DFT results

compound & space group & functional & V/N [Å³ per atom] & measured \\
\hline
FeBe2Al2 & I4/mmm & PBE & 11.9 & - \\
Li2MgCdSb2 & P-4m2 & HSE06 & 24.6 & - \\
bismuth iron oxide & Pcca & HSE06 & 14.4 & BiFeO3 (R3c): volume 12.47 Å³/atom (295 K, diffraction) \\
Be2InF7 & C2/m & r2SCAN & 16.3 & - \\
L12 YPd3 & Pm-3m & r2SCAN & 17.2 & volume 16.89 Å³/atom (diffraction) \\
LiCo2FeS4 & C2 & r2SCAN & 18.7 & - \\
NaPd2AuSb & P4/nmm & PBE & 21.1 & - \\
TlWCl6 & P42/mmc & r²SCAN+U+rVV10 & 28.8 & - \\
Y3GaS6 & Cmc21 & r2SCAN & 22.9 & - \\
MgMn2Ti3O8 & R-3m & r2SCAN & 11.1 & - \\
TiCrAs2 & P-6m2 & PBEsol & 16.1 & - \\
cubic cobalt zirconium hexafluoride & Fm-3m & PBE & 16.9 & volume 15.93 Å³/atom (diffraction) \\